compound  space group  system  method  result  expt.
Sr2MnN3  Cmce, no. 64  T/K = 600  r2SCAN  lattice thermal conductivity (a) 2.4 W/(m K); lattice thermal conductivity (b) 1.7 W/(m K); lattice thermal conductivity (c) 2.0 W/(m K)  -
KPrTe4  P4/nbm  at 300 K  r2SCAN+rVV10  frequency below which heat is carried (50%) 32 cm-1; frequency below which heat is carried (90%) 77 cm-1  -
Ag2NiO2  R-3m, no. 166  -  r2SCAN+U  mean phonon frequency 218 cm-1; Debye temperature of the mean phonon frequency 417 K; widest phonon gap 0 cm-1; zero point energy 40.5 meV/atom; isochoric specific heat at 298 K 0.364 J/(g K)  Ag2NiO2 (C2/m): Debye temperature = 239 K (from the heat capacity's T³ term, on a powder)
NbIrSi  Pnma, no. 62  -  HSE06 + SOC  undoped carriers of each sign (300 K) 5.5e+20 per cm³; undoped carriers of each sign (600 K) 6.3e+20 per cm³; undoped carriers of each sign (900 K) 7.7e+20 per cm³  -